Task: estimate the SCAN+rVV10 result for PtPd₂TeS₅ [Cm].
Answer: volume per atom 19.0 Å³ per atom

Task: estimate the vdW-DF-C09 result for Cd3HgZn2Te6 [P3m1] (at 1.5 GPa).
Answer: volume per atom 31.7 Å³ per atom

Task: estimate the MACE-MPA-0+D3(BJ) (machine-learned potential) result for Cd3In2GaP3Se3 [Cm].
Answer: volume per atom 25.8 Å³ per atom

Task: estimate the HSE06+D3(BJ) result for Sb₂SSeTe [P2₁/m] (+2% (010) biaxial strain).
Answer: volume per atom 27.7 Å³ per atom

Task: estimate the HSE06 result for CuNi₂Co [R-3m].
Answer: volume per atom 11.2 Å³ per atom

Q: What does r2SCAN give for NiMn₂Cr [Fm-3m] (remark: doubtful)?
A: The volume per atom is 14.0 Å³ per atom.

Q: What does r2SCAN give for CoFeRe [P3m1] (remark: doubtful)?
A: The volume per atom is 12.8 Å³ per atom.

Task: estimate the CHGNet 0.3.0 (machine-learned potential) result for D019 Co₃W [P6₃/mmc] (+1.5% (10-10) biaxial strain).
Answer: volume per atom 11.7 Å³ per atom
Experiment gives unstrained Co3W (P63/mmc) a volume of 11.69 Å³/atom (diffraction).